Simulation summary

WC run on TaHf3C4 (Pm-3m, cubic) finished: electronic density of states near the Fermi level (within about 0.2 eV) = 0.182 states/eV per atom
DFT-PBEsol run on NiAs-type TiS finished: cell volume per atom = 14.3 Å³ per atom [expt.: volume = 15.18 Å³/atom (diffraction)]
DFT (LDA) run on anhydrite (CaSO4) (Cmcm, orthorhombic), uniaxially strained by +1.6% along [100] finished: CBM effective mass = 0.53 m0
DFT-r2SCAN run on Au2Hf (I4/mmm, tetragonal), under an applied pressure of 2 GPa finished: minimum optical phonon frequency ω_min at the Γ point (imaginary modes negative) = 97.09 cm-1
DFT-PBE run on MoPb2O5 (C2/m, monoclinic), uniaxially strained by +2% along [010] (remark: doubtful) finished: CBM effective mass = 1.10 m0
DFT-PBEsol run on PtSnSe4, 2D sheet, +2.25% in-plane biaxial strain finished: strain energy = 10.29 meV/atom, mean normal membrane stress (tension positive) = 1.803 N/m
DFT-PBEsol run on TiNbCN (P3m1, trigonal) finished: electronic density of states near the Fermi level (within about 0.2 eV) = 0.449 states/eV per atom, avg. Fermi velocity vF = 3.282 10⁵ m/s
DFT-r2SCAN run on Hf3CeSi4 (Pm, monoclinic), uniaxially strained by -1% along [100] finished: longest Ce–neighbour distance in the first coordination sphere = 3.052 Å, average lateral strain = 0.260 %
EAM (force field) run on Pt2CoFe (Fm-3m, cubic) (remark: not the ground state; without LO-TO splitting) finished: ω_max(Γ) = 232 cm-1
DFT-r2SCAN run on TaLi3O4 (Pmn2_1, orthorhombic) (remark: without LO-TO splitting) finished: ω_max(Γ) = 848 cm-1
DFT-PBEsol run on NiCo3Si4 (R3, rhombohedral), +2% biaxial strain parallel to (11-20), zero out-of-plane strain (remark: doubtful) finished: strain energy = 13.44 meV/atom
DFT (LDA) run on Sn2VGa (R3m, rhombohedral) finished: cell volume per atom = 20.1 Å³ per atom
DFT-PBEsol run on Al3Zr2C4 (P6_3/mmc, hexagonal) finished: heat of formation = -0.52 eV per atom
DFT-PBEsol run on WSr2O4 (I4/mmm, tetragonal) finished: heat of formation = -2.57 eV per atom
DFT-PBE run on rutile ZnF2 (remark: without LO-TO splitting) finished: ω_max(Γ) = 483 cm-1 [expt.: highest zone-centre phonon = 522 cm⁻¹ (polarized Raman scattering at room temperature)]
DFT-PBE run on GaAlN2 (R3m), +1% biaxial strain in the (0001) plane finished: out-of-plane strain ε⊥ for the (0001) orientation = -0.372 %